DFT results

VH4 (C2/c), with the lattice vectors of SnH4 by DFT-LDA -> density of states within about 0.2 eV of the Fermi energy 0.970 states/eV per atom, spin polarisation of the electronic states near the Fermi level 100 %, maximum site-projected spin moment 1.016 Bohr magnetons
V5Se4 (I4/m), +4.5% uniaxial strain along [100], other dimensions held by r2SCAN meta-GGA -> density of states within about 0.2 eV of the Fermi energy 0.730 states/eV per atom, strain energy 17.12 meV per atom, uniaxial stress (tension positive) 7.424 GPa
MoNiCuAl (P4mm) by rev-vdW-DF2 -> density of states within about 0.2 eV of the Fermi energy 0.509 states/eV per atom, average electron speed at the Fermi level 4.645 10⁵ m/s
NiIrCu6 (P4/mmm), +2% (001) biaxial strain by WC -> density of states within about 0.2 eV of the Fermi energy 0.665 states/eV per atom
Fe3Ge (Pm-3m), +2% [001] uniaxial strain by DFT-LDA -> density of states within about 0.2 eV of the Fermi energy 1.142 states/eV per atom, average electron speed at the Fermi level 1.840 10⁵ m/s, spin polarisation of the electronic states near the Fermi level -42.68 %, maximum site-projected spin moment 1.908 Bohr magnetons, E_MCA (positive: easy axis, negative: easy plane) 0.038 meV per atom, K_MCA (> 0 for an easy axis) 0.543 MJ/m³; vs experiment: unstrained Fe3Ge (Pm-3m): ordered moment = 2.2 μB (for Fe, magnetization and Mossbauer spectroscopy)
VSn (P6/mmm), -2% (10-10) biaxial strain by DFT (PBEsol) -> density of states within about 0.2 eV of the Fermi energy 0.792 states/eV per atom, strain energy 12.29 meV per atom, mean in-plane normal stress in the tension-positive convention -5.193 GPa
Y3CuSe6 (P-1), +3% [001] uniaxial strain by DFT (PBEsol) -> density of states within about 0.2 eV of the Fermi energy 0.266 states/eV per atom, strain energy 3.505 meV per atom, uniaxial stress (tension positive) 1.274 GPa
Sr2AuZn (P2_1/m) by DFT (PBEsol) -> density of states within about 0.2 eV of the Fermi energy 0.649 states/eV per atom
HfFePd6 (P4/mmm), -2.4% (001) biaxial strain by WC -> density of states within about 0.2 eV of the Fermi energy 0.458 states/eV per atom, spin polarisation of the electronic states near the Fermi level -17.25 %, maximum site-projected spin moment 3.368 Bohr magnetons
2H-tantalum(IV) sulfide by r²SCAN+D3(BJ) -> density of states within about 0.2 eV of the Fermi energy 0.757 states/eV per atom, energy per atom referenced to the R-3m structure -16.67 meV per atom
L12 NiPt3 (Pm-3m) by DFT (PBEsol) -> density of states within about 0.2 eV of the Fermi energy 1.586 states/eV per atom, spin polarisation of the electronic states near the Fermi level -43.72 %, arithmetic mean of the Voigt and Reuss shear moduli 99.65 GPa, polycrystalline Young's modulus (Hill) 266.3 GPa, elastic tensor component C11 369.5 GPa, elastic tensor component C12 222.0 GPa
Ti2ZnGa3 (Cmmm) by DFT-LDA -> density of states within about 0.2 eV of the Fermi energy 0.457 states/eV per atom
LaEuAg2Cu2Ge4 (C222), on the lattice of SrEuAg2Cu2Ge4 by r2SCAN meta-GGA -> density of states within about 0.2 eV of the Fermi energy 0.593 states/eV per atom, spin polarisation of the electronic states near the Fermi level 53.46 %, maximum site-projected spin moment 6.829 Bohr magnetons
B2 VRu, -1.2% [111] uniaxial strain by DFT (PBEsol) -> density of states within about 0.2 eV of the Fermi energy 1.634 states/eV per atom, average electron speed at the Fermi level 3.037 10⁵ m/s, strain energy 1.843 meV per atom, uniaxial stress (tension positive) -3.670 GPa
MgNi2B2 (I4/mmm) by HSE12s -> density of states within about 0.2 eV of the Fermi energy 0.403 states/eV per atom, arithmetic mean of the Voigt and Reuss shear moduli 82.03 GPa, polycrystalline Young's modulus (Hill) 215.8 GPa, elastic tensor component C11 256.4 GPa, elastic tensor component C12 163.8 GPa, elastic tensor component C13 153.7 GPa
Ca4AgGeN2 (Amm2) by rSCAN -> density of states within about 0.2 eV of the Fermi energy 0.151 states/eV per atom